Simulation summary

When CdGeBr4 (space group C2/m) is calculated with rev-vdW-DF2, the a-axis length is 14.37 Å, the b-axis length is 4.015 Å, the c lattice constant is 6.969 Å, the theoretical density is 4.761 g/cm^3, the average nearest-neighbor distance is 2.812 Å and the interaxial angle β in the conventional cell is 118.9 °.
When C9H7As3 (space group P-1) is calculated with r2SCAN+D3(BJ), the a-axis length is 4.170 Å, the b-axis length is 9.613 Å, the c lattice constant is 13.54 Å, the theoretical density is 2.154 g/cm^3, the average nearest-neighbor distance is 1.255 Å and the shortest H nearest-neighbour distance is 1.081 Å.
We ran r2SCAN meta-GGA on NbVReMoB4 (space group Amm2, #38) (ε_biax = -0.5% in the (100) plane) and found that its a-axis length is 12.30 Å, its b-axis length is 3.136 Å, its c lattice constant is 8.361 Å, its theoretical density is 9.663 g/cm^3, its average nearest-neighbor distance is 2.052 Å and its shortest Re nearest-neighbour distance is 2.270 Å.
Experimentally, CaZrO3 (Pnma) has a = 5.761, b = 8.021, c = 5.594 Å (on the paper's own axes) and a density of 4.621 g/cm³ (perovskite type, X-ray cell volume). We ran r2SCAN meta-GGA on orthorhombic CaZrO3 (space group Pnma) and found that its a-axis length is 5.780 Å, its b-axis length is 8.022 Å, its c lattice constant is 5.589 Å, its theoretical density is 4.596 g/cm^3, its average nearest-neighbor distance is 2.147 Å and its shortest O nearest-neighbour distance is 2.097 Å.
When ordered ZrSe1.6Te0.4 (space group P3m1, #156) (ε_biax = -3% in the (0001) plane) is calculated with r2SCAN+rVV10, the a-axis length is 3.712 Å, the c lattice constant is 32.13 Å, the theoretical density is 5.818 g/cm^3, the average nearest-neighbor distance is 2.700 Å, the shortest Se nearest-neighbour distance is 2.651 Å and the longest Se bond length in the first coordination shell is 2.681 Å.
In the lab, MnNiGe (MnNiGe type, hexagonal, P63/mmc) shows a = 4.066, c = 5.391 Å. When MnNiGe (space group P63/mmc) (spins parallel) is calculated with GGA-PBEsol, the a-axis length is 4.012 Å, the c lattice constant is 5.161 Å, the theoretical density is 8.599 g/cm^3 and the average nearest-neighbor distance is 2.404 Å.
We ran r2SCAN meta-GGA on GeBi2Se2Te2 (space group R-3m, #166) (at p = 2 GPa) and found that its a-axis length is 4.107 Å, its c lattice constant is 39.53 Å, its theoretical density is 7.798 g/cm^3, its average nearest-neighbor distance is 2.886 Å, its shortest Bi nearest-neighbour distance is 2.899 Å and its longest Bi bond length in the first coordination shell is 2.899 Å.
We ran HSE06+D3 on SiHI3 (space group P63, #173) (at p = 2 GPa) and found that its a-axis length is 7.159 Å, its c lattice constant is 7.108 Å, its theoretical density is 4.314 g/cm^3, its average nearest-neighbor distance is 2.036 Å and its mean radius of the first coordination shell around the iodine site is 2.417 Å.
We ran GGA-PBEsol on Co3Ni4 (space group I4/mmm) and found that its a-axis length is 2.438 Å, its c lattice constant is 24.38 Å, its theoretical density is 9.434 g/cm^3, its average nearest-neighbor distance is 2.438 Å, its shortest Co nearest-neighbour distance is 2.438 Å and its longest Co bond length in the first coordination shell is 2.443 Å.
When ZnInGeN3 (space group Cc, #9) is calculated with HSE06 hybrid DFT, the a-axis length is 9.945 Å, the b-axis length is 5.744 Å, the c lattice constant is 5.312 Å, the theoretical density is 6.454 g/cm^3, the average nearest-neighbor distance is 1.920 Å and the interaxial angle β in the conventional cell is 90.08 °.
We ran HSE06 hybrid DFT on Al4PAsSb2 (space group Cm, #8) and found that its a-axis length is 13.73 Å, its b-axis length is 4.146 Å, its c lattice constant is 7.197 Å, its theoretical density is 3.766 g/cm^3, its average nearest-neighbor distance is 2.470 Å and its interaxial angle β in the conventional cell is 100.0 °.
When C14H14N4O6 (P-1) is measured, a = 3.671, b = 7.603, c = 12.478 Å (single crystal, 100 K, single-crystal X-ray diffraction, on the paper's own axes). When C14H14N4O6 (space group P-1, #2) (under uniaxial strain of +3% in the [100] direction) is calculated with r2SCAN+D3(BJ) (remark: doubtful: two programs disagree under rVV10), the a-axis length is 3.747 Å.
When CSe2 (space group P42/mnm, #136) (at p = 1 GPa) is calculated with HSE06+D3, the a-axis length is 5.377 Å, the c lattice constant is 6.052 Å, the theoretical density is 3.226 g/cm^3, the average nearest-neighbor distance is 1.683 Å, the shortest C nearest-neighbour distance is 1.683 Å and the longest C bond length in the first coordination shell is 1.683 Å.
When LuAu2 (space group P6/mmm, #191) (under uniaxial strain of +2.4% in the [0001] direction) is calculated with r2SCAN meta-GGA, the a-axis length is 4.642 Å, the c lattice constant is 3.354 Å, the theoretical density is 15.09 g/cm^3, the average nearest-neighbor distance is 2.841 Å, the shortest Au nearest-neighbour distance is 2.680 Å and the longest Au bond length in the first coordination shell is 2.680 Å.
When C26H8Br2F14N2O4 (space group P-1, #2) (at p = 2 GPa) is calculated with HSE06+D3 (remark: doubtful: two programs disagree under rVV10), the a-axis length is 5.176 Å, the b-axis length is 10.62 Å, the c lattice constant is 10.89 Å and the volume change is -10.64 %.
When TiB2 (P6/mmm) is measured, a = 3.032, c = 3.222 Å (hexagonal) and the density is 4.5 g/cm³ (hexagonal, hP3). When hexagonal TiB2 is calculated with r2SCAN meta-GGA, the a-axis length is 3.025 Å, the c lattice constant is 3.222 Å, the theoretical density is 4.519 g/cm^3, the average nearest-neighbor distance is 1.956 Å, the shortest Ti nearest-neighbour distance is 2.376 Å and the longest Ti bond length in the first coordination shell is 2.376 Å.
When Cs3RhF6 (space group C2/m, #12) (under uniaxial strain of +2% in the [010] direction) is calculated with r2SCAN meta-GGA, the a-axis length is 11.41 Å, the b-axis length is 6.655 Å, the c lattice constant is 6.810 Å, the theoretical density is 4.773 g/cm^3, the average nearest-neighbor distance is 2.292 Å and the shortest Rh nearest-neighbour distance is 1.994 Å.
When ScSb3Se6 (space group R-3m, #166) (ε_biax = +0.5% in the (0001) plane) is calculated with r2SCAN+rVV10, the a-axis length is 4.008 Å, the c lattice constant is 115.3 Å, the theoretical density is 5.489 g/cm^3, the average nearest-neighbor distance is 2.783 Å, the shortest Sc nearest-neighbour distance is 2.634 Å and the longest Sc bond length in the first coordination shell is 2.877 Å.
When Sn2PtS3Se3 (space group P3m1, #156) (under uniaxial strain of -1% in the [1-100] direction) is calculated with HSE06+D3, the a-axis length is 3.661 Å, the c lattice constant is 17.82 Å, the theoretical density is 6.109 g/cm^3, the average nearest-neighbor distance is 2.536 Å, the shortest Se nearest-neighbour distance is 2.474 Å and the longest Se bond length in the first coordination shell is 2.664 Å.
When Ge2TeSe6 (space group C2/m, #12) (ε_biax = -0.8% in the (010) plane) is calculated with r2SCAN+rVV10, the a-axis length is 16.09 Å, the b-axis length is 3.719 Å, the c lattice constant is 7.556 Å, the theoretical density is 5.662 g/cm^3, the average nearest-neighbor distance is 2.587 Å and the shortest Te nearest-neighbour distance is 2.767 Å.
We ran r2SCAN meta-GGA on ordered Mg0.5Zn0.5O (space group Cm, #8) and found that its a-axis length is 11.75 Å, its b-axis length is 3.263 Å, its c lattice constant is 7.621 Å, its theoretical density is 4.274 g/cm^3, its average nearest-neighbor distance is 1.966 Å and its interaxial angle β in the conventional cell is 103.8 °.
When Sr6AgIn (space group I4/mmm, #139) is calculated with r2SCAN meta-GGA, the a-axis length is 5.803 Å, the c lattice constant is 20.75 Å, the theoretical density is 3.558 g/cm^3, the average nearest-neighbor distance is 3.617 Å, the shortest Ag nearest-neighbour distance is 3.454 Å and the longest Ag bond length in the first coordination shell is 3.454 Å.
We ran GGA-PBEsol on SmNiRuGe2 (space group I-4m2, #119) (at p = 4.5 GPa) and found that its a-axis length is 3.976 Å, its c lattice constant is 10.39 Å, its theoretical density is 9.208 g/cm^3, its average nearest-neighbor distance is 2.520 Å, its shortest Sm nearest-neighbour distance is 3.096 Å and its longest Sm bond length in the first coordination shell is 3.271 Å.
As measured, Kr (fcc, Fm-3m) at ambient pressure has a = 5.71 Å (92 K). As measured, Kr (solid, Fm-3m) at ambient pressure has a density of 2.801 g/cm³ (115.76 K, solid at melting point). We ran HSE06+D3 on Kr (space group Fm-3m, #225) (at p = 6 GPa) and found that its a-axis length is 4.979 Å, its theoretical density is 4.508 g/cm^3, its average nearest-neighbor distance is 3.521 Å, its shortest Kr nearest-neighbour distance is 3.521 Å, its longest Kr bond length in the first coordination shell is 3.521 Å and its volume change is -43.41 %.
When Hf2Pt2Co2ZnGa (space group P-4m2) (+0.75% uniaxial strain along [110]) is calculated with GGA-PBEsol, the a-axis length is 4.388 Å, the c lattice constant is 6.118 Å, the theoretical density is 14.10 g/cm^3, the average nearest-neighbor distance is 2.671 Å, the shortest Hf nearest-neighbour distance is 2.668 Å and the longest Hf bond length in the first coordination shell is 2.681 Å.
We ran r2SCAN meta-GGA on Ti3RuZn2 (space group P4/mmm) and found that its a-axis length is 3.102 Å, its c lattice constant is 9.331 Å, its theoretical density is 6.941 g/cm^3, its average nearest-neighbor distance is 2.681 Å, its shortest Ru nearest-neighbour distance is 2.657 Å and its longest Ru bond length in the first coordination shell is 2.657 Å.
In experiments on MgSe (rock salt, Fm-3m), the density is 4.2 g/cm³. When MgSe (space group R-3m, #166) is calculated with HSE06+D3, the a-axis length is 4.308 Å, the c lattice constant is 21.50 Å, the theoretical density is 2.977 g/cm^3 and the average nearest-neighbor distance is 2.544 Å.
We ran r2SCAN meta-GGA on AgIn5 (space group I4/mcm, #140) and found that its a-axis length is 7.187 Å, its c lattice constant is 11.56 Å, its theoretical density is 7.583 g/cm^3 and its average nearest-neighbor distance is 2.979 Å.
We ran r2SCAN meta-GGA on Y3RuSn3Ge2 (space group P-62m, #189) (under uniaxial strain of -0.75% in the [1-100] direction) and found that its a-axis length is 7.429 Å, its c lattice constant is 4.199 Å, its theoretical density is 7.119 g/cm^3, its average nearest-neighbor distance is 2.882 Å, its shortest Y nearest-neighbour distance is 3.038 Å and its longest Y bond length in the first coordination shell is 3.418 Å.
We ran HSE06 hybrid DFT on K2ZrTiO6 (space group Cm, #8) (under uniaxial strain of -0.8% in the [100] direction) and found that its a-axis length is 10.56 Å, its b-axis length is 4.099 Å, its c lattice constant is 7.044 Å, its theoretical density is 3.902 g/cm^3, its average nearest-neighbor distance is 1.963 Å and its shortest O nearest-neighbour distance is 1.439 Å.
When Mn2Co4AlGe (space group P4/mmm) (+3% uniaxial strain along [001]) is calculated with r2SCAN meta-GGA, the a-axis length is 3.972 Å, the c lattice constant is 5.845 Å, the theoretical density is 8.017 g/cm^3, the average nearest-neighbor distance is 2.462 Å, the shortest Ge nearest-neighbour distance is 2.458 Å and the longest Ge bond length in the first coordination shell is 2.458 Å.
When VNi2Si (space group P21/m, #11) (at p = 10 GPa) is calculated with r2SCAN meta-GGA, the a-axis length is 4.837 Å, the b-axis length is 3.698 Å, the c lattice constant is 5.091 Å, the theoretical density is 7.436 g/cm^3, the average nearest-neighbor distance is 2.315 Å and the shortest Ni nearest-neighbour distance is 2.233 Å.